Calculated properties

Crystal & Symmetry & Functional & Elastic constant C33 [GPa] & Elastic constant C44 [GPa] & Elastic constant C66 [GPa] & expt. \\
\hline
gamma-AlTi & - & PBE+D3 & 181 & 127 & 43.0 & - \\
alpha-GaAgO$_2$ & R$\bar{3}$m & revPBE & 353 & 16.8 & 64.4 & - \\
MnP-type CrAs & - & r2SCAN & 148 & 98.8 & 56.6 & - \\
hexagonal TiB$_2$ & - & BEEF-vdW & 448 & 264 & 292 & C33 = 462 GPa (hexagonal), C44 = 260 GPa (single crystal, dynamic resonance), C66 = 302.7 GPa (resonant ultrasound spectroscopy) \\